Calculated properties

Task: estimate the r2SCAN+rVV10 result for Zn3Se2S (Cc).
Answer: bulk elastic modulus 72 GPa

Task: estimate the HSE06 result for AcTaO4 (C2/c).
Answer: computed min. direct gap 6.03 eV

Q: What does r²SCAN give for BaSc3InO2 (P4/nmm)?
A: The bulk elastic modulus is 43 GPa.

Q: What does r²SCAN give for ScNiP (Pnma)?
A: The volume is 13.8 Å³/atom.

Q: What does r²SCAN give for BaLaYSiO3N2 (Fmmm)?
A: The volume is 14.3 Å³/atom.

Task: estimate the r²SCAN result for fergusonite-type neodymium tantalate.
Answer: density 8.11 g/cm^3 and E_hull (compound itself excluded from the hull) -64 meV/atom

Q: What does r²SCAN give for the (100) surface of HgSO4 (Pmn21)?
A: The surface energy per unit area is 0.35 J/m².

Q: What does r2SCAN+rVV10 give for AcSBr (Pnma)?
A: The bulk elastic modulus is 56 GPa.

Q: What does r²SCAN give for the (102) surface of NbP (I41md)?
A: The surface energy per unit area is 2.46 J/m².

Q: What does r2SCAN+U give for CuTaO3 (R-3c)?
A: The computed energy gap is 1.58 eV.
As measured, it has a band gap of 2.23 eV (powder, diffuse reflectance).

Q: What does r²SCAN give for the (10-13) facet of BiW2Se4Br3 (P312) (remark: may be polar)?
A: The surface energy per unit area is 0.37 J/m².

Q: What does r²SCAN give for Al32AsP31 (P-43m)?
A: The volume is 20.6 Å³/atom.